HSE06 predicts that Zn$_2$SrRb$_2$S$_4$ (space group No. 12) (lattice parameters set to Rb$_2$CaZn$_2$S$_4$ values) has a calculated E$_g$ of 3.47 eV.
HSE06 predicts that IrBiSe (space group P213) (-0.8% uniaxial strain along [111]) has a calculated E$_g$ of 1.19 eV.
TM gives Cu$_5$Ag$_4$Co$_3$ (space group No. 156) a magnetic moment per atom of 0.43 Bohr magnetons per atom.
PET-OMat-S (machine-learned potential) gives InGaP2 (space group P3m1) (remark: without LO-TO splitting) a highest-frequency Γ mode without LO–TO splitting of 341 cm-1. Experimentally, InGaP2 (alloy, F-43m) has a highest zone-centre phonon of 372 cm⁻¹ (infrared transmission).